{"compound": "zinc-blende AlAs", "space_group": "F-43m", "experimental value": "longitudinal speed of sound 5.7 km/s (approximate, derived from GaAs/AlAs superlattice line frequencies with elastic model, along growth axis, Raman folded acoustic phonons), Debye temperature 400 K (sphalerite)", "method": "PET-MAD-S 1.6 (machine-learned potential)", "polycrystalline longitudinal elastic wave velocity v_l [km s⁻¹]": 5.740, "aggregate shear-wave velocity V_S [km s⁻¹]": 3.295, "Θ_D (elastic) [K]": 383.6}
{"compound": "Ge3 N8 Si3", "space_group": "Imm2", "system": "indium on the germanium site (4-fold site), 1 in 6", "method": "DFT (LDA)", "ΔE_sub [eV]": 2.94}
{"compound": "C2 Si1 Zr1", "space_group": "R3m", "system": "indium on the silicon site, 1 in 7", "method": "DFT-PBEsol", "remark": "doubtful", "total magnetization of the cell [μ_B]": 0.153, "maximum atom-resolved spin moment [μ_B]": 0.007}
{"compound": "WC-type niobium mononitride", "space_group": "P-6m2", "system": "bismuth on the niobium site, 1 in 18", "method": "DFT-PBE", "lattice parameter along the a axis [Å]": 2.980, "unit-cell edge length c [Å]": 2.915, "⟨d_NN⟩ (dopant site, 6-fold coordination) [Å]": 2.446, "lattice volume change on a per-atom basis [%]": 2.338}
{"compound": "Al5 Ni2(11-20) slab", "space_group": "R-3m", "system": "5.6 Å film", "method": "revPBE", "remark": "doubtful: it includes the strain energy of another functional's geometry", "specific surface energy [J/m²]": 1.36}
{"compound": "Al1 Co1 Cu1", "system": "slab cut parallel to the (100) plane, about 7 Å thick, with Ti for the outermost Al", "method": "DFT-PBE", "magnetization M [μB/atom]": 0.13}
{"compound": "zirconium titanate(001) slab", "space_group": "I4_1/a", "system": "10.4 Å film", "experimental value": "bulk ZrTiO4 (alloy, Pbcn): band gap 3.65 eV (diffuse reflectance at room temperature)", "method": "DFT-PBEsol", "calculated electronic band gap [eV]": 3.06}
{"compound": "Ge1 Ni1 Pt1 Si1", "system": "slab cut parallel to the (110) plane, about 7 Å thick ({110} on the underlying tetragonal axes), with Ti for the outermost Ge", "method": "DFT-PBEsol", "work function Φ [eV]": 4.44}
{"compound": "C1 Li4 Sr1 Te1(11-20) slab", "space_group": "R3m", "system": "10.6 Å film", "method": "r2SCAN+D3(BJ)", "remark": "doubtful: the cells may differ in a second way, such as a distortion that only some of them made, so their differences needn't come from the stated change", "calculated direct band gap [eV]": 0.306}
{"compound": "Ge1 Si3 W2", "space_group": "Amm2", "method": "PET-MAD-S 1.6 (machine-learned potential)", "heat of formation [eV/atom]": -0.18}
{"compound": "As1 Ga3 P2(11-20) slab", "space_group": "P3m1", "system": "3.9 Å film", "method": "DFT-PBE", "average nearest-neighbour interatomic distance [Å]": 2.335, "distance between the top and bottom atomic planes of the slab [Å]": 2.654, "shortest interatomic distance [Å]": 2.307}
{"compound": "cadmium(II) iodide", "space_group": "R3m", "system": "two-dimensional crystal, 2 layers", "method": "PBE+D3(BJ)", "EA [eV]": 3.95}
{"compound": "As1 In3 P2(100) slab", "space_group": "I4/mmm", "system": "7.8 Å film", "method": "DFT (r2SCAN)", "calculated electronic band gap [eV]": 0.00}
{"compound": "sodium tetrathiostannate(001) slab", "space_group": "P-42_1c", "system": "6.9 Å film", "method": "DFT-PBE", "ionization potential (IP) [eV]": 5.65}
{"compound": "CoNiCu", "space_group": "P3m1", "method": "SevenNet-0 (machine-learned potential)", "lowest zone-center optical phonon frequency (negative if imaginary) [cm^-1]": 81.83}
{"compound": "Cd6 S5 Se1", "space_group": "P3m1", "method": "MACE-MPA-0 (machine-learned potential)", "elastic stiffness c44 [GPa]": 12.40, "polycrystalline Poisson's ratio ν (Hill average)": 0.365}
{"compound": "NaCu4SO3", "space_group": "P3m1", "method": "WC", "average DOS within approximately ±0.4 eV of the Fermi level [states/eV per atom]": 0.373}
{"compound": "lead(II) sulfide", "system": "two-dimensional crystal", "method": "HSEsol", "EA [eV]": 2.58}
{"compound": "potassium bismuthate", "space_group": "R-3", "experimental value": "KBiO3 (phase not stated): band gap 2.04 eV", "method": "DFT-PBE", "calculated electronic band gap [eV]": 1.19}
{"compound": "CsTlClBr", "space_group": "P4mm", "system": "(110) surface, 10.3 Å film", "method": "DFT-PBE", "specific surface energy [J/m²]": 0.07}
{"compound": "Al1 Ga1 N2", "space_group": "P3m1", "method": "PET-MAD-S 1.6 (machine-learned potential)", "heat of formation [eV/atom]": -1.16}
{"compound": "Nb1 S3 Se1 W1", "space_group": "P3m1", "system": "antimony on the tungsten site, 1 in 4", "method": "rev-vdW-DF2", "remark": "doubtful: it includes the strain energy of another functional's geometry", "ΔE_sub [eV]": 4.62}
{"compound": "HfNbC2", "system": "(11-20) film, about 8 Å thick ({110} on the underlying cubic axes), with W for the outermost Nb", "method": "DFT-PBE", "average nearest-neighbour interatomic distance [Å]": 2.151, "thickness excluding van der Waals radii [Å]": 6.417, "distance from a substituted site to the nearest host atom in the film [Å]": 2.024}
{"compound": "Cu5 Pt1(010) slab", "space_group": "Cmmm", "system": "21.5 Å film", "method": "DFT (r2SCAN)", "work function Φ [eV]": 4.52}